Computed values

| crystal | space group | case | functional | remark | theoretical band gap [eV] | measured |
|---|---|---|---|---|---|---|
| HgSr2Ge | No. 225 | (110) facet, 5.5 Å thin film | HSEsol+SOC | - | 0.2 | - |
| Bi4Y5Se | No. 87 | (100) facet, 9.7 Å thin film | r²SCAN+D3(BJ)-ATM+SOC | - | 0.0 | - |
| Pd3Ti3Ge2Si | - | (10-10) surface slab, thickness ≈ 11 Å, indices referred to the ordered cell, Sn substituted for the outermost Ge | HSE06 hybrid DFT | - | 0.0 | - |
| Sc3Rh2 | P-3m1 | (0001) surface, 11.0 Å film | HSE06 hybrid DFT | - | 0.0 | - |
| Sn4Ni2Ca3 | No. 12 | (010) facet, 4.6 Å thin film | HSE06 hybrid DFT | - | 0.0 | - |
| PdCoLaP2 | - | (110) surface slab, thickness ≈ 8 Å, indexed as {100} in the underlying tetragonal cell, Ru substituted for the outermost Co | DFT (PBEsol) | - | 0.0 | - |
| In8Ag | No. 139 | (100) facet, 14.7 Å thin film | HSE06 hybrid DFT | - | 0.0 | - |
| AlFe3V2 | No. 123 | (110) facet, 8.0 Å thin film | r2SCAN meta-GGA | doubtful | 0.0 | - |
| SnPbTe2 | No. 166 | (11-20) facet, 4.5 Å thin film | HSE06 hybrid DFT | - | 1.4 | - |
| HfIrGe | Pnma | (100) surface, 12.9 Å film | HSE06 hybrid DFT | - | 0.0 | bulk HfIrGe (Pnma): band gap 0 eV (a metal, no gap) |
| HgCd2Mg2S5 | No. 8 | - | HISS | - | 2.8 | - |
| Sn2PdAg3Cu2 | No. 6 | - | GAM | - | 0.0 | - |